the (11-20) 2H-AsGa surface (film thickness 6.1 Å) was studied in PBE+D3(BJ), where its calculated smallest valence-to-conduction band gap at the same k-point equals 1.379 eV. Measurements on bulk AsGa (F-43m) find a band gap of 1.43 eV (bulk).
AsIn₄N₂P (space group P-42m, #111) was studied in LDA, where its average volume per atom equals 20.2 Å³ per atom.
Within HSE06@PBE, a neutral vacancy on the selenium sublattice (site 1 of 3) in ordered MoSe₁.₅Te₀.₅ (space group P3m1, #156) (calculated in a cell of 24 atoms) is found to have a calculated widest band gap in the vicinity of the Fermi level of 0.578 eV and a calculated E_LUMO − E_HOMO of 0.578 eV. When MoSe1.5Te0.5 (alloy, P63/mmc) is measured, the optical gap is 1.42 eV (1 layer, photoluminescence peak).
Within PW91, a neutral vacancy on the zinc sublattice (site 1 of 4) in CdMgO₆Zn₄ (space group Cm, #8) (calculated in a cell of 36 atoms) is found to have a cell spin magnetic moment of 1.985 μB and a largest local magnetic moment (spin contribution) of 0.311 μB.
Within TPSS, CHf₅N₄ (space group R-3m, #166) (remark: doubtful) is found to have an electronic density of states near the Fermi level (within about 0.4 eV) of 0.258 states/eV per atom.
the (11-20) wurtzite CdO surface (film thickness 5.5 Å) was studied in r²SCAN, where its mean distance to the closest neighbouring atom equals 2.142 Å, its distance between the top and bottom atomic planes of the slab equals 3.689 Å and its separation of the closest pair of atoms equals 2.117 Å.
the (11-20) NaS₂Yb surface (space group R-3m, #166) (film thickness 3.9 Å) was studied in HSEsol (remark: 4f levels left out), where its valence band maximum below the vacuum level equals 6.49 eV.
A two-dimensional structure of beta-GaS (space group P6₃/mmc, #194) (number of layers: 2) was studied in r2SCAN+D3(BJ), where its energy of cleavage equals 0.27 J m⁻².
A two-dimensional structure of MoSSe (space group Pm, #6) (number of layers: 2) was studied in HSE06@PBE, where its calculated bandgap energy equals 1.47 eV. In experiments on MoSSe (P3m1), the band gap is 1.96 eV (film, 1 layer, 13 K, scanning tunnelling spectroscopy).
Within PBE, the (110) Ge₄NbTi surface (space group F222, #22) (film thickness 6.6 Å) is found to have a mean distance to the closest neighbouring atom of 2.560 Å, a distance between the top and bottom atomic planes of the slab of 6.263 Å and a separation of the closest pair of atoms of 2.513 Å.
Within PBEsol, the (11-20) GeS surface (space group R3m, #160) (film thickness 15.0 Å) is found to have a mean distance to the closest neighbouring atom of 2.457 Å, a distance between the top and bottom atomic planes of the slab of 13.12 Å and a separation of the closest pair of atoms of 2.378 Å.
ordered SrSe₀.₇₅S₀.₂₅ (space group Pm-3m, #221) was studied in PBE, where its static dielectric constant ε_0 equals 12.5.